When CO15Zn16 (space group Cm) is calculated with B3LYP, the mass density is 5.44 g/cm^3 and the formation energy with respect to competing phases is 141 meV atom⁻¹.
When Sr3In4O9 (space group R32) is calculated with HSE06, the theoretical minimum direct band gap is 3.05 eV and the theoretical band gap with SOC is 3.03 eV.
We ran r²SCAN+rVV10 on chalcopyrite ZnSnP2 (space group I-42d) and found that its bulk modulus is 76 GPa. In experiments on it, the bulk modulus is 69.4 GPa (chalcopyrite, 298 K).
When La3Si2 (space group P4/mbm) is calculated with r²SCAN, the bulk modulus is 58 GPa.
When Fe23O25 (space group P-1) is calculated with r²SCAN+U, the mass density is 5.63 g/cm^3 and the formation energy with respect to competing phases is 46 meV atom⁻¹. Experimentally, Fe0.92O (alloy, wustite, NaCl type, Fm-3m) has a density of 5.624 g/cm³.
When As4CCd2Si (space group I-4) is calculated with r²SCAN+rVV10, the shear modulus is 35 GPa and the modulus of elasticity is 92 GPa.
When KCuTe (space group P63/mmc) is calculated with r²SCAN, the mass density is 4.45 g/cm^3, the formation energy with respect to competing phases is -4 meV atom⁻¹ and the cohesive energy E_c is 3.04 eV atom⁻¹.
When the (211) surface plane of inverse spinel O4SnZn2 (space group Imma) is calculated with r²SCAN, the surface energy is 1.25 J m-2.
We ran HSE06 on Sb3AsTe6 (space group Cm) and found that its theoretical minimum direct band gap is 0.58 eV.
We ran HSE06 on Al2Cu2SSe3 (space group C2) and found that its total magnetic moment per atom is 0.00 μB per atom.
We ran r²SCAN on a neutral N-site vacancy in N2TaZr3 (space group P21/m) and found that its ΔM_tot per vacancy is 0.00 μB.
When As16Be7GeSn8 (space group I-4) is calculated with r²SCANh, the total magnetic moment per atom is 0.00 μB per atom.
We ran HSE06 on O4VZr (space group P2/c) and found that its theoretical E_g is 2.36 eV.
When AuB8P8Si15 (space group C2) is calculated with r²SCAN, the total magnetic moment per atom is 0.00 μB per atom.
We ran r²SCAN+rVV10 on the (101) surface of YRuAl (space group Pnma) and found that its surface energy is 1.57 J m-2.
When Fe2VSe3 (space group Pmmn) is calculated with r²SCAN+rVV10, the volume per atom is 20.3 Å^3/atom.
We ran r²SCAN on In12O28ReV3 (space group Imm2) and found that its total magnetic moment per atom is 0.00 μB per atom.
When Cl in an interstitial position in Ni5Si2 (space group Cccm) is calculated with r²SCAN (remark: with the framework broken), the E_bind (single Cl interstitial) is -2.97 eV.
We ran r²SCAN on La2Pd6P3 (space group P-62m) and found that its mass density is 8.39 g/cm^3, its formation energy with respect to competing phases is 25 meV atom⁻¹, its cohesive energy E_c is 4.88 eV atom⁻¹ and its density of states at the Fermi energy is 0.37 per eV per atom.
We ran HSE06 on α-GeS and found that its theoretical minimum direct band gap is 1.76 eV and its theoretical band gap with SOC is 1.61 eV. When GeS (Pnma) is measured, the smallest direct gap is 1.6 eV (single crystal, room-temperature absorption) and the band gap is 1.59 eV (single crystal, room-temperature absorption).
We ran r²SCAN on the (100) surface of TlHgSe (space group P21/c) and found that its ionization potential is 4.25 eV.
When Ge2NiO6Zn (space group R3) is calculated with HSE06, the theoretical minimum direct band gap is 4.65 eV, the mass density is 6.24 g/cm^3 and the formation energy with respect to competing phases is 45 meV atom⁻¹.
We ran r²SCAN on AlPt2Tb (space group P63/mmc) and found that its formation energy is -1.28 eV atom⁻¹.
When Li2MgZrO4 (space group I-4m2) (gap: HSE06) is calculated with the Bethe-Salpeter equation (on r²SCAN's bands, from HSE06's gap), the first optically allowed excitonic transition energy (using the HSE06 bandgap) is 4.76 eV.